First-principles data

## orthorhombic Ga6AsP5 [C222]
PET-OMat-S (machine-learned potential) results
volume: 21.3 Å³/atom

## trigonal Al2Ag6Ni3Ir [P3m1]
PBEsol results
volume: 14.5 Å³/atom

## trigonal Zr5SSe9 [P3m1], at 1.5 GPa
r²SCAN+D3(BJ) results
volume: 24.2 Å³/atom

## Ga2Sc3N5 [C2/m], +2% biaxial strain in the (010) plane
PBEsol results
volume: 10.8 Å³/atom

## rhombohedral Al4B3P3As4 [R3m], -0.75% uniaxial strain along [0001]
r2SCAN results
volume: 17.9 Å³/atom

## rhombohedral SnGa2ZnO6 [R3], +1% uniaxial strain along [11-20]
HSE06 results
volume: 10.5 Å³/atom

## Sc2FeAlC [P4/mmm], at 3 GPa
LDA results
volume: 14.0 Å³/atom

## tetragonal Sn3Co2 [P-4c2], +1% biaxial strain in the (001) plane
PBEsol results
volume: 17.7 Å³/atom

## trigonal In2NP [P3m1], P3m1 order with 50% unlike pairs
PBEsol results
volume: 20.0 Å³/atom

## chalcopyrite CuBS2, -0.8% biaxial strain in the (100) plane
r2SCAN results
volume: 13.9 Å³/atom

## rhombohedral Zn4Cd2MgTe7 [R3m], at 1 GPa
PBEsol results
volume: 29.8 Å³/atom

## NbMo2CrN4 [P3m1], P3m1 order with 4% unlike pairs
SevenNet-0 (machine-learned potential) results
volume: 10.2 Å³/atom

## tetragonal Ag2Cs3I [P4/mmm]
vdW-DF2 results
volume: 49.9 Å³/atom

## monoclinic Zn2PbMgSe2S2 [Cm]
HISS+SOC results
volume: 23.0 Å³/atom

## orthorhombic Co2Pt2Mo3Ta [Fmm2]
PBEsol results
volume: 14.0 Å³/atom

## monoclinic Ga3In3Se4Te2 [Cm]
PET-MAD-S 1.6+D3(BJ) (machine-learned potential) results
volume: 28.8 Å³/atom

## orthorhombic Cu3FeHf4 [Pmmm]
PBEsol results
volume: 15.9 Å³/atom

## urea phase IV (CH4N2O), at 2 GPa
vdW-DF3-opt2 results
volume: 7.3 Å³/atom

## trigonal Nb10Ge7 [P-31m]
PBEsol results
volume: 16.4 Å³/atom

## FeBiO4 [I41/a]
MACE-MPA-0 (machine-learned potential) results
remark: doubtful: this method may have relaxed the cell to another structure than the given one
volume: 11.8 Å³/atom

## orthorhombic YMg3Te4 [Cmmm], +3% biaxial strain in the (001) plane
optPBE-vdW results
volume: 29.4 Å³/atom

## monoclinic LaNa2SbTe3S [Pm]
r2SCAN results
volume: 31.5 Å³/atom

## trigonal PbSb2O6 [P-31m], -4.5% biaxial strain in the (0001) plane
LDA results
volume: 13.6 Å³/atom
experiment: unstrained PbSb2O6 (P-31m): volume = 14.49 Å³/atom (diffraction)

## Co3PtNi2 [I41/amd], +1.2% biaxial strain in the (001) plane
EAM (force field) results
volume: 11.5 Å³/atom